Computed values

## Ca2Au2AsSb (P3m1)
r2SCAN results
elastic modulus C33: 60.56 GPa
elastic modulus C44: 23.92 GPa
Poisson's ratio (Voigt–Reuss–Hill average): 0.287
polycrystalline P-wave velocity: 3.524 km/s
polycrystalline transverse sound velocity: 1.927 km/s
θ_D from the mean sound velocity: 222.1 K

## γ-TeO2 (P212121)
PET-OMat-S (machine-learned potential) results
cell volume per atom: 17 Å³ per atom
observed: volume = 15.23 Å³/atom (diffraction)

## ZrS₂Br₂ (#12), +1% biaxial strain in the (001) plane
rVV10 results
theoretical bandgap: 1.3 eV

## SnHfSe₄ (#10)
LDA results
density of electronic states g(E) within roughly 0.2 eV on either side of the Fermi level: 0.258 states/eV per atom

## TiNbAu (P4/nmm)
LDA results
density of electronic states g(E) within roughly 0.2 eV on either side of the Fermi level: 0.907 states/eV per atom

## GaInBP₃ (#156)
r2SCAN results
CBM effective mass: 0.16 mₑ

## MgRb₂CsCl₅ (#71)
HSE06 results
theoretical minimum direct energy gap: 6.035 eV

## InZn₃ScO₆ (#160), on the lattice of ScZn3GaO6
r2SCAN results
nearest-neighbor distance averaged over all atoms: 1.943 angstrom
mean In-site bond distance (CN = 5): 2.011 angstrom

## IrPS (#198)
PET-OMat-S (machine-learned potential) results
cell volume per atom: 15 Å³ per atom

## Hg₃ZnS₂Se₂ (#5)
MACE-MPA-0 (machine-learned potential) results
polycrystalline transverse sound velocity: 1.522 km/s
θ_D from the mean sound velocity: 169.8 K

## LiRbGeF₆ (#149)
LDA results
CBM effective mass: 0.65 mₑ

## berndtite (SnS₂) (#164), +2.4% uniaxial strain along [11-20]
rev-vdW-DF2 results
remark: without LO-TO splitting
highest phonon wavenumber at q = 0 (without LO–TO splitting): 323 cm^-1
observed: unstrained SnS2 (P-3m1): highest zone-centre phonon = 339 cm⁻¹ (single crystal, room-temperature far-infrared reflectivity)